DFT results

Compound; Symmetry; Method; Hole effective mass (harmonic mean over directions) [m0]; G_VRH [GPa]; Young's modulus (Voigt–Reuss–Hill average) [GPa]; Elastic modulus C11 [GPa]; Elastic modulus C12 [GPa]; experimental value
chalcopyrite MgSiN2; I-42d; DFT (LDA); 1.447; 96.03; 244.3; 325.4; 89.33; MgSiN2 (Pna21): shear modulus = 113 GPa (powder), Young's modulus = 281 GPa (powder)